How well do first-principles methods describe C3H7CoNO7 (P212121)?

Volume
- expt.: 10.21 Å³/atom (293 K, diffraction)
- calculated, r2SCAN+U+rVV10: 9.91 Å³/atom